Calculated properties

We ran r2SCAN+U, at 300 K with vibrations on EuCu3O4 in Pm-3n and found that its volume at 300 K with vibrations by r2SCAN+U is 11.50 Å³ per atom.

When Li4CoTeO6 in C2 is calculated with r2SCAN+U, at 300 K with vibrations, the volume at 300 K with vibrations by r2SCAN+U is 9.52 Å³ per atom.

When Cr4SiSe8 in F-43m is calculated with r2SCAN+U, at 300 K with vibrations, the volume at 300 K with vibrations by r2SCAN+U is 22.22 Å³ per atom.

When Fe9O10 in P-1 is calculated with r2SCAN+U, at 300 K with vibrations, the volume at 300 K with vibrations by r2SCAN+U is 10.57 Å³ per atom.

We ran r2SCAN+U, at 300 K with vibrations on Mn2TiO4 in P4322 and found that its volume at 300 K with vibrations by r2SCAN+U is 11.79 Å³ per atom. Measurements on it find a volume of 11.64 Å³/atom (diffraction).

We ran r2SCAN+U, at 300 K with vibrations on HfVO4 in P2/c and found that its volume at 300 K with vibrations by r2SCAN+U is 10.38 Å³ per atom.